First-principles data

MgAg2GeSe4 [I-4, #82] was studied in r2SCAN+rVV10 and r2SCAN, where its Raman shift of the strongest line equals 204 1/cm, its % of total integrated Raman intensity in the dominant peak equals 49, its absolute Raman scattering efficiency of the strongest line equals 11000 ×10⁻⁹ per cm per sr, its combined scattering efficiency of all Raman-active modes equals 22000 ×10⁻⁹ per cm per sr and its ⟨ε_∞⟩ equals 7.15.
Within r2SCAN+rVV10 and r2SCAN, cinnabar (HgS) is found to have a Raman shift of the strongest line of 256 1/cm, a % of total integrated Raman intensity in the dominant peak of 68, an absolute Raman scattering efficiency of the strongest line of 9600 ×10⁻⁹ per cm per sr, a combined scattering efficiency of all Raman-active modes of 14000 ×10⁻⁹ per cm per sr and a ⟨ε_∞⟩ of 7.65. Measurements on it find an electronic permittivity of 6.9 (in the basal plane, optical measurement below the gap).
Within r2SCAN, Ta7LuO19 [P-6c2, #188] is found to have a Raman shift of the strongest line of 88 1/cm, a % of total integrated Raman intensity in the dominant peak of 25, an absolute Raman scattering efficiency of the strongest line of 290 ×10⁻⁹ per cm per sr, a combined scattering efficiency of all Raman-active modes of 1200 ×10⁻⁹ per cm per sr and a ⟨ε_∞⟩ of 5.06.
α-Bi2O3 [P21/c] was studied in r2SCAN, where its Raman shift of the strongest line equals 319 1/cm, its % of total integrated Raman intensity in the dominant peak equals 24, its absolute Raman scattering efficiency of the strongest line equals 1100 ×10⁻⁹ per cm per sr, its combined scattering efficiency of all Raman-active modes equals 4700 ×10⁻⁹ per cm per sr and its ⟨ε_∞⟩ equals 5.92.
Zn5Te4S [Imm2, #44] was studied in r2SCAN+rVV10 and r2SCAN, where its Raman shift of the strongest line equals 197 1/cm, its % of total integrated Raman intensity in the dominant peak equals 33, its absolute Raman scattering efficiency of the strongest line equals 310 ×10⁻⁹ per cm per sr, its combined scattering efficiency of all Raman-active modes equals 940 ×10⁻⁹ per cm per sr and its ⟨ε_∞⟩ equals 7.48.
BeMgSi2P4 [I-4, #82] was studied in r2SCAN, where its Raman shift of the strongest line equals 311 1/cm, its % of total integrated Raman intensity in the dominant peak equals 28, its absolute Raman scattering efficiency of the strongest line equals 950 ×10⁻⁹ per cm per sr, its combined scattering efficiency of all Raman-active modes equals 3400 ×10⁻⁹ per cm per sr and its ⟨ε_∞⟩ equals 8.33.
GaIn7O12 [C2/c, #15] was studied in r2SCAN, where its Raman shift of the strongest line equals 500 1/cm, its % of total integrated Raman intensity in the dominant peak equals 22, its absolute Raman scattering efficiency of the strongest line equals 42 ×10⁻⁹ per cm per sr, its combined scattering efficiency of all Raman-active modes equals 190 ×10⁻⁹ per cm per sr and its ⟨ε_∞⟩ equals 4.30.
Within r2SCAN, perovskite ScYO3 is found to have a Raman shift of the strongest line of 449 1/cm, a % of total integrated Raman intensity in the dominant peak of 13, an absolute Raman scattering efficiency of the strongest line of 45 ×10⁻⁹ per cm per sr, a combined scattering efficiency of all Raman-active modes of 340 ×10⁻⁹ per cm per sr and a ⟨ε_∞⟩ of 4.35.
C4H6AgN3 [I-42d] was studied in r2SCAN+rVV10 and r2SCAN, where its Raman shift of the strongest line equals 3026 1/cm, its % of total integrated Raman intensity in the dominant peak equals 19, its absolute Raman scattering efficiency of the strongest line equals 200 ×10⁻⁹ per cm per sr, its combined scattering efficiency of all Raman-active modes equals 1100 ×10⁻⁹ per cm per sr and its ⟨ε_∞⟩ equals 3.05.
Within r2SCAN, Ca7H12Cl2 [P-6, #174] is found to have a Raman shift of the strongest line of 746 1/cm, a % of total integrated Raman intensity in the dominant peak of 17, an absolute Raman scattering efficiency of the strongest line of 34 ×10⁻⁹ per cm per sr, a combined scattering efficiency of all Raman-active modes of 200 ×10⁻⁹ per cm per sr and a ⟨ε_∞⟩ of 3.93.
CoSbS [P213, #198] was studied in r2SCAN, where its Raman shift of the strongest line equals 230 1/cm, its % of total integrated Raman intensity in the dominant peak equals 37, its absolute Raman scattering efficiency of the strongest line equals 28000 ×10⁻⁹ per cm per sr, its combined scattering efficiency of all Raman-active modes equals 76000 ×10⁻⁹ per cm per sr and its ⟨ε_∞⟩ equals 20.70.
In8Ba8O19 [Cm, #8] was studied in r2SCAN, where its Raman shift of the strongest line equals 577 1/cm, its % of total integrated Raman intensity in the dominant peak equals 20, its absolute Raman scattering efficiency of the strongest line equals 250 ×10⁻⁹ per cm per sr, its combined scattering efficiency of all Raman-active modes equals 1300 ×10⁻⁹ per cm per sr and its ⟨ε_∞⟩ equals 4.39.